First-principles data

Formula, Symmetry, System, measured, Functional, Remark, Result
RbVMnO6, Imma, -, -, SevenNet-0 (machine-learned potential), -, bulk modulus K 70 GPa
2H-SnS2, P-3m1, -1.2% uniaxial strain along [1-100], unstrained SnS2 (P-3m1): smallest direct gap = 2.88 eV (optical measurement), DFT-LDA, -, computed lowest direct bandgap 1.574 eV
TaW2Mo2C5, P3m1, at 6 GPa, -, PET-OMat-S (machine-learned potential), -, average volume per atom 10.5 Å³/atom
anatase-type ZrO2, I41/amd, "-3% biaxial strain in the (110) plane, other dimensions held", "unstrained ZrO2 (monoclinic, P21/c): highest zone-centre phonon = 753 cm⁻¹ (powder, Raman spectroscopy)", DFT (PBEsol), without LO-TO splitting, highest-frequency Γ mode without LO–TO splitting 688 1/cm
CrVO3, R3c, "+1% biaxial strain in the (0001) plane, other dimensions held", -, DFT (PBEsol), -, density of states within about 0.2 eV of the Fermi energy 0.470 states/eV per atom; degree of spin polarisation around E_F -100 %; maximum local spin moment 1.999 μB; strain energy E_s 2.578 meV atom⁻¹; direction-averaged in-plane stress σ_ip (positive for tension) 4.228 GPa
HfWTi2C4, C2/m, +5.4% shear strain between [100] and [010], -, SevenNet-0 (machine-learned potential), -, strain energy E_s 15.10 meV atom⁻¹; shear stress component 8.671 GPa
Ba2TiRuO6, Amm2, +1.5% biaxial strain in the (001) plane, -, DFT (PBE), -, average volume per atom 13.4 Å³/atom
Fe2PtPd, P4/mmm, -, -, optB86b-vdW, -, computed band gap E_g 0.00 eV